1. MnAu5 (Cmmm): HSE06 calculated band gap Eg 0.0 eV
2. Al3AsSb2 (P3m1), at p = 2 GPa: GGA-PBEsol lowest optical phonon frequency at Γ (imaginary shown as negative) 41.48 cm^-1, Tr(κL)/3 at room temperature 25.13 W m-1 K-1, κph(300 K) perpendicular to the c axis 26.61 W m-1 K-1, c-axis lattice thermal conductivity at room temperature 22.18 W m-1 K-1, average κL at room temperature (isotopically pure) 25.48 W m-1 K-1
3. HgBiOTe (Cmme), at p = 1.5 GPa: r²SCAN near-Fermi-level density of states (DOS, window half-width ≈ 0.2 eV) 0.608 states/eV per atom
4. 4H-SiC, under biaxial strain of -1.5% in the (10-10) plane: PET-OMAD-S (machine-learned potential) volume 10 Å³ per atom [observed: unstrained SiC (R3m): volume = 10.35 Å³/atom (diffraction)]